Computed values

| Compound | Symmetry | Functional | Result | experimental value |
|---|---|---|---|---|
| ilmenite NaSbO3 | - | r²SCAN | bulk modulus 85 GPa | - |
| tetragonal Hf5Ga3 | I4/mcm, no. 140 | PBEsol | formation energy -0.4 eV per atom | Hf5Ga3 (P63/mcm): formation enthalpy -363.2 kJ/mol (298 K, direct synthesis calorimetry) |